Simulation summary

compound & symmetry & system & theory & remark & result & experimental value \\
\hline
Li2MgSiS4 & I-4, #82 & (001) in-plane biaxial strain of +2% & HSE06 & - & strain normal to the (001) plane -2.630 % & - \\
In3AlSbP2As & Ima2, #46 & (001) in-plane biaxial strain of -2% & HSE06 & - & longest distance from Al to its first shell of neighbours 2.617 Å; strain normal to the (001) plane 1.976 % & - \\
CuIn3Sb2Te2 & P-4m2, #115 & - & PET-OMAD-S (machine-learned potential) & without LO-TO splitting & highest zone-center phonon frequency 182 cm⁻¹ & - \\
CdO (cadmium(II) oxide) & Pm-3m, #221 & - & r2SCAN & - & volume 12.2 Å³ per atom & CdO (Fm-3m): volume 12.95 Å³/atom (diffraction) \\
TiRh & P4/mmm, #123 & +3% [001] uniaxial strain, lateral dimensions fixed & LDA & doubtful: the average over energy may be far from the value at the Fermi level itself, and can even change the other way & density of states within about 0.2 eV of the Fermi level 1.229 states/eV per atom & - \\
ZnAs2F12 & P-1, #2 & at p = 1.5 GPa & r2SCAN+D3(BJ) & - & lattice constant a 4.740 Å; lattice constant b 5.161 Å; lattice constant c 8.175 Å; density 4.347 g/cm³; mean distance to the nearest neighbour 1.761 Å; shortest distance from F to its first shell of neighbours 1.690 Å & - \\
Ta3Nb & Cmcm, #63 & shear strain of +1.12% between the [001] and [100] directions & r2SCAN & - & density of states within about 0.2 eV of the Fermi level 1.252 states/eV per atom; energy relative to the unstrained cell 0.474 meV/atom; shear stress 0.769 GPa & - \\
Nb2WReS8 & Pmm2, #25 & lattice fixed to that of Nb2WReSe8 & r2SCAN & - & density of states within about 0.4 eV of the Fermi level 0.345 states/eV per atom; spin polarisation near the Fermi level -32.40 %; largest spin moment on one atom 0.466 μB & - \\
Cd2Ge3O8 & C2/m, #12 & +1.2% uniaxial strain parallel to [100] & CHGNet 0.3.0 (machine-learned potential) & - & energy relative to the unstrained cell 0.608 meV/atom; uniaxial stress, positive in tension 1.366 GPa & - \\
La4Zn3Cu & Pmm2, #25 & - & PET-OMat-S (machine-learned potential) & - & shear modulus (Hill average) 9.68 GPa; Young's modulus (Hill average) 26.81 GPa; Poisson's ratio (Hill average) 0.386; longitudinal speed of sound in a polycrystal 2.852 km/s; transverse speed of sound in a polycrystal 1.230 km/s; elastic Debye temperature 138.8 K & - \\
K2FeSe2 & Ibam, #72 & - & LDA & - & largest spin moment on one atom 3.167 μB & - \\
Zr2InTe4 & P2/m, #10 & - & HSE06 & - & formation energy -0.89 eV per atom & - \\
TiAl2 & Cmmm, #65 & (100) in-plane biaxial strain of +1.5% & PBEsol & - & density of states within about 0.2 eV of the Fermi level 0.438 states/eV per atom; energy relative to the unstrained cell 4.814 meV/atom; mean in-plane stress, positive in tension 3.218 GPa & - \\
C28H22O2S4 & P21/c, #14 & - & rVV10 & - & lowest optical phonon at the zone centre (negative if imaginary) 18.04 cm⁻¹ & - \\
HoFe3Zn2 & P6/mmm, #191 & - & PET-OMat-S (machine-learned potential) & - & shear modulus (Hill average) 52.83 GPa; Young's modulus (Hill average) 133.1 GPa; elastic constant C11 153.8 GPa; elastic constant C12 59.49 GPa; elastic constant C13 54.84 GPa; elastic constant C33 187.9 GPa & - \\
HCl (hydrogen chloride) & Pnma, #62 & at p = 1.5 GPa & SCAN & - & mean electron effective mass 0.48 electron masses & - \\